Q: What does PET-MAD-S 1.6 (machine-learned potential) give for Cu2AlGaSTe3 in P1?
A: The heat of formation is -0.49 eV/atom.

Q: What does CHGNet 0.3.0 (machine-learned potential) give for Ba2Bi2O2S3 in C2/m (-1.5% biaxial strain in the (100) plane)?
A: The total energy per atom referenced to zero strain is 0.842 meV/atom and the ⟨σ∥⟩ (tension positive) is -0.344 GPa.

Q: What does DD-r²SCANH give for AgGaP2Se4S2 in C2?
A: The calculated band-gap energy is 1.77 eV.

Q: What does LDA+U give for CdB2SiO6 in R-3?
A: The one-third of the trace of the high-frequency dielectric tensor is 3.546, the static refractive index n(0) averaged over directions is 1.883 and the birefringence (ne − no) is -0.094.

Task: estimate the DFT-r2SCAN result for Cd2Ga2O5 in R3m.
Answer: mass density 6.548 g/cc, average nearest-neighbor distance 2.031 angstrom, a 3.274 angstrom, c-axis length 36.42 angstrom and Ga-site bond distance averaged over the first neighbor shell 2.020 angstrom

Task: estimate the PET-OMAD-S (machine-learned potential) result for Ta3Ga2B2 in Immm (remark: doubtful: the cell and its end members may not have kept one structure).
Answer: ΔH_mix relative to Ta3B4 (Immm) and Ta3Ga4 (Immm) 202.1 meV/atom

Q: What does r²SCAN+D3(BJ) give for In4TeSeS2 in R3m?
A: The volume is 29.5 Å³/atom.

Task: estimate the DFT-PBEsol result for YZn2Ga2 in I4/mmm (at 1.5 GPa).
Answer: volume 17.3 Å³/atom

Q: What does DFT-PBEsol give for ZrPt in Pmma?
A: The heat of formation is -0.99 eV/atom.
Experimentally, ZrPt (Cmcm) has a formation enthalpy of -190 kJ/mol.

Q: What does DFT-r2SCAN give for ScW5 in Cmmm?
A: The intrinsic resistivity at 300 K is 14.9 μΩ·cm.

Task: estimate the SOGGA11 result for titanium dioxide in C2/m.
Answer: one-third of the trace of the high-frequency dielectric tensor 5.841 and static refractive index n(0) averaged over directions 2.417
As measured, TiO2 (phase not stated) has a refractive index of 2.7 (at 632 nm, 298 K). As measured, TiO2 (rutile, P42/mnm) has an electronic permittivity of 7.37 (weighted mean over directions).

Task: estimate the DFT-r2SCAN result for IrCuAl4 in R-3m.
Answer: heat of formation -0.50 eV/atom

Q: What does rev-vdW-DF2 give for As5P3 in P3m1 (+3% uniaxial strain along [11-20], other dimensions held)?
A: The calculated band-gap energy is 0.00 eV.

Task: estimate the DFT-r2SCAN result for HfAuLi2 in F-43m.
Answer: electronic density of states near the Fermi level (within about 0.2 eV) 1.229 states/eV per atom and Fermi velocity averaged over the Fermi surface 1.487 10⁵ m/s

Q: What does MACE-MPA-0 (machine-learned potential) give for Gd2MnCo2 in Immm (remark: not the ground state)?
A: The G_VRH is 26.05 GPa, the Young's modulus (Voigt–Reuss–Hill average) is 70.07 GPa, the VRH Poisson's ratio is 0.345, the vL (polycrystal) is 3.549 km s⁻¹, the S-wave velocity of the polycrystalline material is 1.728 km s⁻¹ and the Debye temperature from elastic constants is 218.4 K.

Task: estimate the DFT-r2SCAN result for TiWN2 in I41/amd.
Answer: heat of formation -0.91 eV/atom

Q: What does DFT-PBEsol give for NiAu3In2 in P-3m1?
A: The heat of formation is -0.07 eV/atom.

Task: estimate the PET-MAD-S 1.6 (machine-learned potential) result for Ca2Sn2SiP in P4mm.
Answer: heat of formation -0.50 eV/atom

Q: What does rev-vdW-DF2 give for 3R-molybdenum diselenide in R3m (-1.6% uniaxial strain along [0001])?
A: The volume is 20.2 Å³/atom.

Task: estimate the r²SCAN+D3(BJ) result for vanadium disulfide in R-3m (+1.6% biaxial strain in the (0001) plane).
Answer: lowest optical phonon frequency at Γ (imaginary shown as negative) 155.7 cm⁻¹

Task: estimate the DFT-PBEsol result for InGa2P2As in Cm (remark: without LO-TO splitting).
Answer: highest-frequency Γ mode without LO–TO splitting 364 cm⁻¹

Q: What does DFT-PBEsol give for In5Al2As4Bi3 in R3m?
A: The heat of formation is -0.06 eV/atom.

Q: What does DD-PBE0 give for Al4SiC4 in P63mc?
A: The calculated lowest direct band-gap energy E_dir is 2.665 eV.
When it is measured, the smallest direct gap is 3.2 eV (hexagonal wurtzite-type Al4SiC4, phase modulated spectroscopic ellipsometry).

Task: estimate the MACE-MPA-0 (machine-learned potential) result for CaZrSb2 in R3m.
Answer: heat of formation -0.77 eV/atom